First-principles data

Crystal  Space group  Case  Method  Remark  Result  experiment
PtCo4  I4/m  moments aligned in the same direction  DFT-PBEsol  -  volume 11.4 Å³ per atom  -
Fe2YbGe2  I4/mmm  FM spin arrangement  PBEsol+SOC  4f moments left out  density of states within about 0.4 eV of the Fermi level 0.875 states/eV per atom; largest spin moment on one atom 1.835 μB; largest orbital moment on one atom, in size 0.059 μB  -
ZnBa2S3  Pnma  -  DFT-HSE06  -  computed smallest direct gap 2.942 eV; hole mass (harmonic mean over directions) 0.748 m_e  band gap = 3.18 eV (powder, optical absorption spectrum)
GaNaSe2  Ibam  fixed AgGaSe2 cell  HSE06+D3  -  computed band gap 2.92 eV  -